{"compound": "C", "space_group": "Fmmm", "method": "GFN1-xTB (tight binding)", "volume [Å3/atom]": 8.6, "experimental value": "volume = 8.74 Å³/atom (diffraction)"}